Calculated properties

formula	symmetry	case	measured	functional	remark	volume [Å³/atom]
CuAl2B6	C2/m	-2.4% biaxial strain in the (001) plane	-	DFT (PBEsol)	-	8.2
Lu2O3	P6/mmm	-	Lu2O3 (I213): volume = 13.94 Å³/atom (diffraction)	revPBE	-	18.5
YGaN2	P4/mmm	-	-	DFT (PBEsol)	-	12.4
ordered Sc0.8Ga0.2N	I4/mmm	-	-	DFT (PBEsol)	-	10.9
FeCo3	C2/m	-	-	MEAM (force field)	-	11.3
EuSiSb2	P3m1	-	-	SevenNet-l3i5 (machine-learned potential)	doubtful: it relaxed to a cell whose proportions differ from the given one's by over 8%	34.6
Li2CdZnF6	R3	+1.6% uniaxial strain along [11-20]	-	SevenNet-0 (machine-learned potential)	-	11.9
ordered Mg0.25Cd0.25Zn0.5O	C2	Amm2 order	-	r2SCAN meta-GGA	-	13.5
NaGaSeTe	P4mm	-	-	MACE-MPA-0 (machine-learned potential)	-	24.2
wurtzite GaAs	P6_3mc	-	GaAs (F-43m): volume = 22.59 Å³/atom (diffraction)	PBE+D3(BJ)	-	23.0
Ba2TiTaO6	P4/mmm	+2.4% biaxial strain in the (100) plane	-	DFT (PBEsol)	-	13.7
Cu2AuAl	Fm-3m	at 7.5 GPa	-	EAM (force field)	-	13.2